Mo1 S2 Se6 Ti2 W1 (Pmm2, No. 25)
functional: DFT (LDA)
average DOS within approximately ±0.4 eV of the Fermi level: 0.586 states/eV per atom

Ca2 S1 Se2 Sn1 (Imm2, No. 44), +1.5% equibiaxial strain in (001)
functional: MACE-MPA-0 (machine-learned potential)
mean atomic volume: 26.9 Å³/atom

ilmenite-type zinc metatitanate (R-3, No. 148), uniaxial strain ∥ [0001]: +2.25%
functional: DFT-r2SCAN
wavenumber of the lowest-lying optical phonon at the Brillouin zone centre (negative if imaginary): 130.7 cm⁻¹
average ε∞: 5.276
orientationally averaged refractive index in the long-wavelength limit: 2.297
linear birefringence (e-ray index minus o-ray index): -0.204

Mg6 O8 Ti1 (Fm-3m, No. 225), uniaxial ε_[001] = +1.5%, ε⊥ = 0
functional: DFT-HSE06
wavenumber of the lowest-lying optical phonon at the Brillouin zone centre (negative if imaginary): 182.0 cm⁻¹

Ag2La2ON3 (Pm)
functional: SevenNet-l3i5 (machine-learned potential)
Voigt–Reuss–Hill shear modulus: 22.35 GPa
Young's modulus E in the Hill approximation: 61.38 GPa
ν (Hill average): 0.373
vL (polycrystal): 3.871 km/s
polycrystalline transverse sound velocity: 1.742 km/s
Debye temperature (elastic): 234.4 K

ordered Zr0.25Ti0.75N (Pmmm, No. 47)
functional: DFT (LDA)
remark: doubtful: it includes the strain energy of another functional's geometry
formation energy per atom: -2.35 eV per atom

TiCu2Ga (P4/mmm)
functional: PBEsol+DMFT
max. long-lived d moment (PM state): 0.401 μ_B
largest instantaneous d-shell moment m_inst: 1.698 μ_B
ratio of the quasiparticle effective mass to the band mass: 1.252

Re5 V3 (P4/mmm, No. 123)
functional: DFT-HSE06
calculated band-gap energy: 0.00 eV

Pb2SiGe5 (Cm)
functional: DFT-r2SCAN
average DOS within approximately ±0.4 eV of the Fermi level: 0.124 states/eV per atom
highest zone-center phonon frequency of the computed cell: 357.5 cm⁻¹
formation energy referenced to the C2/m phases of PbSi3 and PbGe3: 5.656 meV atom⁻¹

Cu2 Ge1 Hg1 Se2 Te2 (Fmm2, No. 42), (010)-plane biaxial strain: +1.6%, cell clamped out of plane
functional: DFT-PBEsol
remark: without LO-TO splitting
maximum zone-center phonon frequency (no LO-TO splitting): 226 cm⁻¹

MgYAlGe2 (P3m1)
functional: MS-B86bl
calculated band-gap energy: 0.00 eV

Ag1 La2 Rh2 (P2/m, No. 10), +1.2% equibiaxial strain in (001)
functional: HSE12s
calculated band-gap energy: 0.00 eV

In2 Ir3 Zr2 (R-3m, No. 166)
functional: r2SCAN+SOC
calculated band-gap energy: 0.00 eV

Al1 Ga3 N1 P3 (R3m, No. 160)
functional: PET-OMat-S (machine-learned potential)
Voigt–Reuss–Hill shear modulus: 49.52 GPa
Young's modulus E in the Hill approximation: 125.0 GPa
second-order elastic constant C11: 153.0 GPa
second-order elastic constant C12: 58.13 GPa
second-order elastic constant C13: 42.01 GPa
second-order elastic constant C33: 198.2 GPa

C4 Hf1 Mo2 Si1 (P3m1, No. 156), at the lattice parameters of TiMo2SiC4
functional: DFT-r2SCAN
average DOS within approximately ±0.2 eV of the Fermi level: 0.193 states/eV per atom

baria (F-43m, No. 216)
functional: DFT-HSE06
remark: doubtful: it includes the strain energy of another functional's geometry
total-energy difference E − E_P63mc: -22.81 meV atom⁻¹

As3 Ga5 In2 Sb4 (Cm, No. 8)
functional: PET-OMAD-S (machine-learned potential)
wavenumber of the lowest-lying optical phonon at the Brillouin zone centre (negative if imaginary): 37.91 cm⁻¹

Ga2 S3 Se1 Zn1 (Cm, No. 8)
functional: DFT-PBEsol
polycrystalline transverse sound velocity: 2.609 km/s
Debye temperature (elastic): 312.3 K

BeZnCd2S2Se2 (Pm)
functional: WC
me*: 0.14 m_e

In1 Pd2 Sr1 (R-3m, No. 166)
functional: MACE-MPA-0 (machine-learned potential)
Voigt–Reuss–Hill shear modulus: 23.38 GPa
Young's modulus E in the Hill approximation: 59.86 GPa
second-order elastic constant C11: 106.2 GPa
second-order elastic constant C12: 44.90 GPa
second-order elastic constant C13: 20.35 GPa
second-order elastic constant C33: 55.73 GPa

Ge3 O8 Ti1 (C222, No. 21)
functional: DFT (LDA)
formation energy referenced to the I41/amd phases of TiO2 and GeO2: 14.81 meV atom⁻¹

rhombohedral LaFeO3 (R-3c), +2.4% biaxial strain in the (0001) plane
functional: PBEsol+SOC
net magnetic moment μ: 0.77 Bohr magnetons per atom
experiment: unstrained LaFeO3 (orthorhombic perovskite, Pnma): saturation moment per atom 0.0088 μB (single crystal, in a saturating field, weak ferromagnetic moment of canted antiferromagnet, bulk)

chalcopyrite zinc tin diphosphide, +2% equibiaxial strain in (001)
functional: DFT-PBEsol
strain energy per atom: 5.652 meV atom⁻¹
average in-plane stress (σxx + σyy)/2 (tensile > 0): 2.040 GPa

Al4 As4 Hg1 Se1 (R3m, No. 160)
functional: PET-OMAD-S+D3(BJ) (machine-learned potential)
formation energy per atom: -0.32 eV per atom

As1 Au1 Sn1 (R3m, No. 160)
functional: PET-OMat-S (machine-learned potential)
second-order elastic constant C44: 8.65 GPa
ν (Hill average): 0.310

Cd3 Mg2 Se1 Te4 (R3m, No. 160), +2.4% equibiaxial strain in (10-10)
functional: DFT-PBEsol
strain energy per atom: 6.756 meV atom⁻¹
average in-plane stress (σxx + σyy)/2 (tensile > 0): 1.379 GPa

Ir2 Mg2 Y1 (I4/mmm, No. 139)
functional: DFT-r2SCAN
formation energy per atom: -0.47 eV per atom

MgAs2O4 (C2/m)
functional: DFT-PBEsol
remark: doubtful
me*: 0.62 m_e

orthorhombic potassium metaniobate
functional: DFT-PBEsol
remark: without LO-TO splitting
maximum zone-center phonon frequency (no LO-TO splitting): 576 cm⁻¹
experiment: highest zone-centre phonon 600 cm⁻¹ (orthorhombic perovskite, ceramic, 300 K, Raman)

La1 Lu1 O6 Sc2 (P3m1, No. 156)
functional: r2SCAN+D3(BJ)
remark: without LO-TO splitting
maximum zone-center phonon frequency (no LO-TO splitting): 659 cm⁻¹

Zn6S4SeTe (P3m1)
functional: Stillinger-Weber (force field)
bulk modulus K: 100 GPa

lithium magnesium borate (P-1, No. 2)
functional: r2SCAN+D3(BJ)-ATM
average ε∞: 2.602
orientationally averaged refractive index in the long-wavelength limit: 1.613